DFT results

In the lab, CoAl (Pm-3m) shows a formation enthalpy of -108 kJ/mol (give or take 0.03, by calorimetry, though another measurement gave -0.694 eV). When cobalt monoaluminide (P6₃/mmc, hexagonal) is calculated with SevenNet-0 (machine-learned potential), the energy of formation is -0.31 eV per atom.
We ran PET-MAD-S 1.6 (machine-learned potential) on ordered Ta₀.₈Nb₀.₂C (R3̄m, rhombohedral) (remark: without LO-TO splitting) and found that its top optical phonon is 610 cm⁻¹.
We ran PET-OMAD-S (machine-learned potential) on NbW₂ (I4/mmm, tetragonal) and found that its elastic constant C44 is 89.86 GPa, its Poisson's ratio (Hill average) is 0.333, its longitudinal speed of sound in a polycrystal is 4.813 km/s, its transverse speed of sound in a polycrystal is 2.409 km/s and its elastic Debye temperature is 317.4 K.
When GaCrO₃ (R3c, rhombohedral) is calculated with r²SCAN (remark: doubtful: it includes the strain energy of another functional's geometry), the energy of formation is -2.24 eV per atom.